First-principles data

r2SCAN-L gives Zr4N3 (space group Cmmm, orthorhombic) a cell volume per atom of 13.9 Å³ per atom.

DFT (r2SCAN) gives wurtzite lithium bromide (under an applied pressure of 4.5 GPa) a cell volume per atom of 21.7 Å³ per atom. Experimentally, LiBr (Fm-3m) at ambient pressure has a volume of 20.81 Å³/atom (diffraction).

DFT-PBEsol gives Pt4Cu2InGa (space group I4/mmm) a cell volume per atom of 14.6 Å³ per atom.

DFT-PBEsol predicts that Pd5P (space group Cmme, orthorhombic) has a cell volume per atom of 14.4 Å³ per atom.

DFT-PBEsol gives Sr2Zr2N5 (space group P4/mmm, tetragonal) a cell volume per atom of 16.0 Å³ per atom.

DFT-PBEsol predicts that NaTi2O4 (space group Imm2, orthorhombic) has a cell volume per atom of 12.0 Å³ per atom. Experimentally, NaTi2O4 (Pnma) has a volume of 10.51 Å³/atom (diffraction).

SevenNet-l3i5 (machine-learned potential) predicts that BaCa5O6 (space group C2/m, monoclinic) has a cell volume per atom of 15.5 Å³ per atom.

DFT (r2SCAN) gives KScIn2Br6 (space group R3) (at 3 GPa) a cell volume per atom of 30.3 Å³ per atom.

r2SCAN+D3(BJ) gives InAlS2Se (space group Cmc21, orthorhombic) a cell volume per atom of 23.3 Å³ per atom.

EAM (force field) predicts that AuAg3 (space group Pmm2, orthorhombic) has a cell volume per atom of 17.0 Å³ per atom.

DFT (r2SCAN) predicts that SnGe2SeTe2 (space group I4/mmm) has a cell volume per atom of 26.9 Å³ per atom.

SevenNet-0+D3(BJ) (machine-learned potential) predicts that C8H10INO (space group P-1) has a cell volume per atom of 10.0 Å³ per atom.